Computed values

1. Bi4Sb2Te9, neutral Bi_Te defect (next to 3 Bi) in a sheet, 30-atom simulation cell: r2SCAN theoretical largest spacing between adjacent energy levels near the Fermi level 0.893 eV, theoretical HOMO-LUMO energy gap ΔEHL 0.000 eV
2. Ge3SiO8 in C2, neutral O vacancy (site 3 of 4), 24-atom cell, from the pure elements: PBEsol formation energy E_f 3.95 eV
3. LaErO3 in P3m1, #156, (11-20) face, thickness t = 3.8 Å: PBE largest atomic spin magnetic moment 2.838 μ_B
4. CoPd2Ni in Cmmm: PET-OMat-S (machine-learned potential) bulk modulus B0 155 GPa
5. ZrBeSi in P63/mmc, #194, (11-20) face, thickness t = 3.7 Å: PBE surface energy 2.21 J m⁻²
6. LiGaGe in P63mc, #186: MACE-MPA-0 (machine-learned potential) volume per atom 17.6 Å³/atom [experiment: volume 17.07 Å³/atom (diffraction)]
7. Si3CGe2 in P3m1, #156, neutral Si_C defect, 24-atom simulation cell: PBEsol electronic DOS in a window of about ±0.4 eV centered on the Fermi energy 0.127 states/eV per atom
8. Au5Ag in C2/m, #12, (1 1 0) face, thickness t = 8.2 Å: PBEsol mean nearest-neighbour (NN) spacing 2.763 Å, z_max − z_min of the slab's atomic positions 6.934 Å, smallest interatomic separation 2.740 Å